- Lu<sub>2</sub>CN<sub>2</sub>O<sub>2</sub> (space group P6<sub>3</sub>/mmc), on the lattice of Y2CN2O2: PBEsol static k value 13.5
- BeZn<sub>2</sub>S<sub>3</sub> (space group Imm2): BLYP+U static k value 9.2
- NaAuSrSe2 (space group P2/c): r2SCAN static k value 10.0
- AgGaSiSe4 (space group I-4), on the lattice of AgInSiSe4: PBEsol static k value 11.0
- ZnSe (space group P4<sub>2</sub>/mnm): PBEsol static k value 9.6 [experiment: ZnSe (F-43m): static permittivity = 9.12 (300 K)]
- Li<sub>2</sub>LaScTe<sub>4</sub> (space group P2/m): PBEsol (remark: doubtful) static k value 25.5
- Mg<sub>3</sub>BeS<sub>2</sub>Se<sub>2</sub> (space group R3m): PBEsol static k value 8.6
- cubic BAs (space group F-43m), at 3 GPa: PBEsol static k value 9.9
- diamond (C), +1.2% uniaxial strain along [111]: LDA static k value 5.8 [experiment: unstrained C (diamond, Fd-3m): static permittivity = 5.7 (CVD)]
- Mg<sub>2</sub>TiO<sub>4</sub> (space group P-3m1), +4.5% shear strain between [1-100] and [0001]: PBEsol static k value 10.1 [experiment: unstrained Mg2TiO4 (Fd-3m): static permittivity = 14.4 (ceramic, microwave frequency)]
- Rb<sub>2</sub>As<sub>2</sub>Cl<sub>3</sub>F<sub>5</sub> (space group P1): r2SCAN static k value 6.9
- NaO2Cl (space group C2/c), +1% uniaxial strain along [001], other dimensions held: r2SCAN static k value 4.5
- Y<sub>2</sub>S<sub>2</sub>Te (space group P-3m1): PBEsol static k value 16.9
- RbBa<sub>2</sub>AgBr<sub>6</sub> (space group R3): r2SCAN static k value 6.8
- ordered Ga0.25Al0.25In0.5N (space group Pc, monoclinic): r2SCAN static k value 10.8
- RbMgCsF<sub>4</sub> (space group I4mm), on the lattice of RbMgTlF4: PBEsol static k value 6.2
- CaTe (space group P6<sub>3</sub>/mmc), at 1.5 GPa, started as NiAs type: r2SCAN static k value 10.9
- AlVO<sub>4</sub> (space group F-43m): PBEsol static k value 4.4
- Sc<sub>2</sub>InAl<sub>2</sub>N<sub>5</sub> (space group C2/m): PBEsol static k value 38.9
- Ba<sub>3</sub>CaSe<sub>4</sub> (space group Cmmm): PBEsol static k value 15.2
- MgSiAs<sub>2</sub> (space group Pna2<sub>1</sub>): r2SCAN static k value 10.7
- KNaSnF<sub>6</sub> (space group P312), on the lattice of KNaTiF6: PBEsol static k value 4.8
- LiBiTi<sub>2</sub>O<sub>6</sub> (space group Pmm2): PBEsol static k value 25.2
- RbScSbH (space group P3m1): r2SCAN static k value 9.3